DFT results

When TlGaSe2 (I4/mcm) is measured, the volume is 26.01 Å³/atom (diffraction).
Task: estimate the MACE-MPA-0 (machine-learned potential) result for TlGaSe$_{2}$ (thallium gallium diselenide) (I222).
Answer: volume 27.6 A^3/atom

As measured, GaAs (F-43m) has a volume of 22.59 Å³/atom (diffraction).
Q: What does MACE-MPA-0 (machine-learned potential) give for rock-salt gallium arsenide (Fm$\bar{3}$m)?
A: The volume is 19.0 A^3/atom.

Task: estimate the DFT-LDA result for WRe (P3m1) (at 16 GPa).
Answer: volume 14.4 A^3/atom

Task: estimate the DFT (PBE) result for Fe$_{2}$CoNi (P4/mmm).
Answer: volume 11.5 A^3/atom

Task: estimate the rigid-ion Morse (force field) result for BaSrZr2O6 (P4/mmm) (-2.4% biaxial strain in the (110) plane).
Answer: volume 14.1 A^3/atom

As measured, InN (P63mc) has a volume of 15.39 Å³/atom (diffraction).
Task: estimate the rVV10 result for B1 indium nitride.
Answer: volume 13.4 A^3/atom

Q: What does DFT (PBE) give for La$_{3}$YO$_{6}$ (P3m1)?
A: The volume is 16.0 A^3/atom.

In the lab, unstrained MnNi3 (Pm-3m) shows a volume of 11.60 Å³/atom (diffraction).
Task: estimate the DFT (PBE) result for L12 MnNi$_{3}$ (Pm$\bar{3}$m) (-1.5% equibiaxial strain in (001)).
Answer: volume 11.2 A^3/atom

In experiments on YPb3 (Pm-3m), the volume is 28.05 Å³/atom (diffraction).
Q: What does DFT-LDA give for YPb3 (Pm-3m)?
A: The volume is 26.4 A^3/atom.

Q: What does DFT (PBE) give for ordered In$_{0.6}$Al$_{0.4}$As (Cm)?
A: The volume is 27.0 A^3/atom.

Task: estimate the DFT-LDA result for ordered Ge$_{0.5}$Si$_{0.5}$C (P$\bar{6}$m2).
Answer: volume 14.4 A^3/atom

Task: estimate the DFT (PBEsol) result for HgZn$_{5}$STe$_{5}$ (P3m1).
Answer: volume 27.4 A^3/atom

As measured, AgCl (Fm-3m) has a volume of 21.33 Å³/atom (diffraction).
Task: estimate the rev-vdW-DF2 result for AgCl (F-43m).
Answer: volume 27.0 A^3/atom

Task: estimate the Stillinger-Weber (force field) result for Cd2Zn3SeTe4 (R3m) (-0.8% uniaxial strain along [1-100]).
Answer: volume 29.2 A^3/atom

When unstrained RbNiCl3 (P63/mmc) is measured, the volume is 24.74 Å³/atom (diffraction).
Task: estimate the SevenNet-l3i5 (machine-learned potential) result for hexagonal perovskite rubidium nickel chloride (-2.25% equibiaxial strain in (0001)).
Answer: volume 24.9 A^3/atom

Task: estimate the DFT (r2SCAN) result for CuPt-ordered GaAlAs2 (R3m).
Answer: volume 22.8 A^3/atom

Q: What does DFT (PBE) give for AgCuNiSn (F-43m)?
A: The volume is 15.7 A^3/atom.

Q: What does MACE-MPA-0 (machine-learned potential) give for ScGe$_{2}$TaO$_{6}$ (Amm2)?
A: The volume is 13.9 A^3/atom.

Q: What does r2SCAN+rVV10 give for Pb2ZrTiO6 (P4/mmm) (at 7.5 GPa)?
A: The volume is 12.7 A^3/atom.

Experiment gives unstrained ZrO2 (Pca21) a volume of 11.28 Å³/atom (diffraction).
Q: What does MACE-MPA-0 (machine-learned potential) give for ZrO2 (Pca21) (-2.4% uniaxial strain along [100])?
A: The volume is 11.7 A^3/atom.

Experimentally, MgBe2N2 (P-3m1) has a volume of 7.70 Å³/atom (diffraction).
Q: What does PET-MAD-S 1.6 (machine-learned potential) give for MgBe$_{2}$N$_{2}$ (P$\bar{3}$m1)?
A: The volume is 7.6 A^3/atom.

Task: estimate the PET-OMat-S (machine-learned potential) result for Mg$_{2}$CdZn$_{3}$O$_{6}$ (R3) (-1.2% [0001] uniaxial strain).
Answer: volume 13.0 A^3/atom

Task: estimate the EAM (force field) result for Ta$_{6}$Mo (C2/m) (+2% [010] uniaxial strain).
Answer: volume 17.7 A^3/atom

Task: estimate the DFT (PBE) result for Ta$_{2}$CSi (R$\bar{3}$m).
Answer: volume 14.2 A^3/atom